PET-OMat-S (machine-learned potential) predicts that rocksalt YS (space group Fm-3m) (uniaxial strain ε = -1% along [110]) (remark: without LO-TO splitting) has a highest Γ-point phonon frequency of 283 cm^-1.

GW (G0W0@PBE) gives dolomite CaMgC2O6 a calculated bandgap of 8.3 eV.

DFT-PBE predicts that rock-salt KCl (space group Fm-3m) has an average volume per atom of 32 Å³/atom. As measured, it has a volume of 31.15 Å³/atom (diffraction).

DFT-PBEsol predicts that ordered Cs0.5Na0.5F (space group P4/mmm) has a Debye temperature derived from elastic moduli of 230.9 K.

rSCAN predicts that PbCl2 (space group Fm-3m) has a directionally averaged hole effective mass (harmonic mean) of 1.350 m₀.

GFN1-xTB (tight binding) predicts that gamma-CuI (space group F-43m) has an average volume per atom of 30 Å³/atom. When it is measured, the volume is 29.08 Å³/atom (diffraction).

DFT-r2SCAN gives GaB2N2P (space group P3m1) (on the lattice of AlB2N2P) a directionally averaged hole effective mass (harmonic mean) of 0.356 m₀.

PBEsol+D3(BJ) predicts that hcp Cd (space group P63/mmc) (at 4 GPa) (remark: doubtful: the cell's symmetry or starting geometry may have kept it from a lower structure) has an average volume per atom of 18 Å³/atom. Measurements on Cd (P63/mmc) at ambient pressure find a volume of 21.59 Å³/atom (diffraction).